Computed values

* Nb$_2$WReS$_8$ (space group Pmm2), Pmm2-ordered, unlike-pair fraction 57%: rVV10 near-Fermi-level density of states (DOS, window half-width ≈ 0.4 eV) 0.295 states/eV per atom, energy difference ΔE with respect to the Pmm2 arrangement having 0% dissimilar-atom pairs -95.38 meV per atom
* Au$_3$Cu (space group Pmmn): PET-OMat-S (machine-learned potential) atomic volume 17 Å³ per atom; vs experimental value: Au3Cu (Pm-3m): volume 17.07 Å³/atom (diffraction)
* Ru$_2$CoPt$_4$Ti (space group P4/mmm): LDA (remark: not the ground state) magnetic moment 0.3 μB/atom
* PNO$_2$F$_6$ (space group C2/m), under biaxial strain of +2% in the (001) plane: r²SCAN+D3(BJ) mass per unit volume 2.722 g/cc, ⟨d$_{NN}$⟩ 1.472 Å, shortest F–neighbor distance in the first coordination shell 1.610 Å, maximum distance from F to its first-shell neighbors 1.624 Å, strain component in the direction normal to (001) -1.246 %
* Cu$_2$SnSiH$_{12}$ (space group P$\bar{1}$): r2SCAN mass per unit volume 3.164 g/cc, ⟨d$_{NN}$⟩ 1.623 Å, lattice parameter a 4.688 Å, b 4.727 Å, c-axis lattice parameter 6.775 Å, average distance from the H site to its first coordination shell 1.691 Å
* SnBr$_2$ (space group Pnma), -3% uniaxial strain parallel to [001]: r²SCAN+rVV10 (remark: doubtful) hole conductivity effective mass (directional harmonic mean) 0.799 m₀
* Nb$_8$Ti (space group I4/mmm), -3.6% (100) biaxial strain, out-of-plane dimension fixed: HSE06 near-Fermi-level density of states (DOS, window half-width ≈ 0.2 eV) 1.103 states/eV per atom, strain energy 60.33 meV per atom, mean biaxial stress (tension positive) -16.41 GPa
* TiRhCoGa (space group I$\bar{4}$m2): PET-OMat-S (machine-learned potential) G$_H$ 57.49 GPa, Young's modulus (Voigt–Reuss–Hill average) 156.1 GPa, Γ-point frequency of the computational cell's topmost phonon branch 292.2 cm-1, Hill-averaged Poisson ratio 0.358, longitudinal sound speed in the polycrystalline material 5.504 km/s, polycrystalline shear wave velocity 2.590 km/s
* In$_3$Ga$_5$Sb$_5$As$_3$ (space group Pmm2): r2SCAN (remark: doubtful) RI at 193 nm 0.915
* Mn$_4$CuTe$_8$ (space group F$\bar{4}$3m): PET-OMat-S (machine-learned potential) formation enthalpy -0.2 eV/atom
* Nb3S2Te4 (space group P3m1), at 4.5 GPa: LDA calculated band-gap energy 0.0 eV
* CSe$_2$ (space group Pa$\bar{3}$), under 1 GPa pressure: rVV10 electron effective mass 1.50 m₀
* Ag$_7$Cu (space group I4/mmm): HSE06 atomic volume 17 Å³ per atom
* HfZr$_2$S$_5$Te (space group P1), under biaxial strain of +2% in the (001) plane: optPBE-vdW hole conductivity effective mass (directional harmonic mean) 0.858 m₀
* Sc2ZrTaN4 (space group P2/m), +2.25% uniaxial strain along [001]: SCAN near-Fermi-level density of states (DOS, window half-width ≈ 0.2 eV) 0.266 states/eV per atom
* TaGe$_2$ (space group Pnma): SCAN atomic volume 17 Å³ per atom; vs experimental value: TaGe2 (P6222): volume 15.79 Å³/atom (diffraction)
* NaSr$_2$Pb$_2$B$_3$N$_6$ (space group Fmmm): SevenNet-l3i5 (machine-learned potential) formation enthalpy -0.6 eV/atom
* ZnSbAs (space group P3m1), -3% biaxial strain in the (0001) plane: optPBE-vdW atomic volume 22 Å³ per atom
* Mn$_3$Ni$_5$ (space group Cmmm), +2% uniaxial strain parallel to [010]: PBEsol magnetic moment 1.6 μB/atom
* KGeP (space group R3m): PBEsol formation enthalpy -0.3 eV/atom
* TaNb11 (space group Immm): MGGAC calculated band-gap energy 0.0 eV
* ScNbN$_2$ (space group P3m1): LDA (remark: doubtful: it includes the strain energy of another functional's geometry) relative energy E$_{rel}$ (reference: P63/mmc ordering) 236.9 meV per atom
* NpIr$_2$Si$_2$ (space group P4/nmm): MS-PBEl (remark: not the ground state) near-Fermi-level density of states (DOS, window half-width ≈ 0.2 eV) 1.010 states/eV per atom, spin polarisation near the Fermi level 54.67 %, largest single-site spin moment (m$_{max}$) 3.424 μ_B
* Zr$_3$SnN (space group Cmcm): PBEsol (remark: without LO-TO splitting) highest optical phonon frequency at Γ 521 cm-1
* C4H2N2O4 (space group P21/c), at 1.5 GPa: SevenNet-0+D3(BJ) (machine-learned potential) (remark: without LO-TO splitting) highest optical phonon frequency at Γ 3043 cm-1
* Ti$_2$Nb$_2$WRu$_3$ (space group P4/mmm): MS-PBEl (remark: doubtful: it includes the strain energy of another functional's geometry) energy difference ΔE with respect to the P4mm arrangement having 17% dissimilar-atom pairs 76.06 meV per atom
* HfO$_2$ (space group Pa$\bar{3}$), lattice fixed to that of PtO$_2$: r2SCAN ⟨d$_{NN}$⟩ 2.014 Å, average nearest-neighbor distance at the 6-coordinate Hf site 2.014 Å
* AgIn$_6$Bi (space group P4/mmm): r2SCAN atomic volume 26 Å³ per atom
* Li$_2$CdGeS$_3$Te (space group Cm): PBEsol formation enthalpy -0.7 eV/atom
* Sr$_2$HfZrP$_4$ (space group Imma): GAM (remark: doubtful: it includes the strain energy of another functional's geometry) energy difference ΔE with respect to the P2/m arrangement having 46% dissimilar-atom pairs 162.8 meV per atom
* ZrNi$_2$Ge (space group P6$_3$/mmc), +2.4% (0001) biaxial strain, out-of-plane dimension fixed: SevenNet-0 (machine-learned potential) strain energy 16.70 meV per atom, mean biaxial stress (tension positive) 7.349 GPa
* BaHg$_2$ (space group C2/c), lattice fixed to that of BaZn$_2$: HSE06 near-Fermi-level density of states (DOS, window half-width ≈ 0.4 eV) 0.462 states/eV per atom